First-principles data

Calculations on PbCdAsCl (space group P3m1, #156) with r2SCAN yield a calculated E_gap of 0.00 eV. With HSE06, we obtain for a free-standing 2D crystal of WSeTe a calculated E_g^dir of 1.820 eV. Calculations on SnSSe (space group P6₃mc, #186) (+1.5% biaxial (0001) strain at constant perpendicular cell length) with PBE0@PBE yield a calculated E_g^dir of 2.324 eV. Calculations on BiSnF (space group P3m1, #156) with optB88-vdW yield an average DOS within approximately ±0.2 eV of the Fermi level of 0.651 states/eV per atom. Calculations on cubic BaZrO3 (space group Pm-3m) with HSE06@PBE yield a calculated E_g^dir of 5.280 eV. In the lab, it shows a smallest direct gap of 4.89 eV (cubic perovskite, UV-visible transmittance). Calculations on VBi4Al7O18 (space group P2) with r2SCAN yield a maximum site-projected spin moment of 1.830 μ_B. Calculations on K₃Cl₂Br (space group Immm, #71) with PBE yield an a-axis lattice constant of 4.583 Å, a cell length b of 6.507 Å, a lattice constant c of 13.78 Å, a ρ_calc of 2.167 g cm⁻³ and an average nearest-neighbor distance of 3.200 Å. With PBEsol, we obtain for ZrSiC₂ (space group P3m1, #156) (remark: doubtful) a CBM effective mass of 0.59 m_0.